Sr2Ag2NiO2Se2 (I4/mmm): calculated and measured properties

Lattice constant a. Calculations give 3.957 Å with DFT-PBEsol and 4.085 Å with DFT (r2SCAN). In the lab it is 4.094 Å (powder).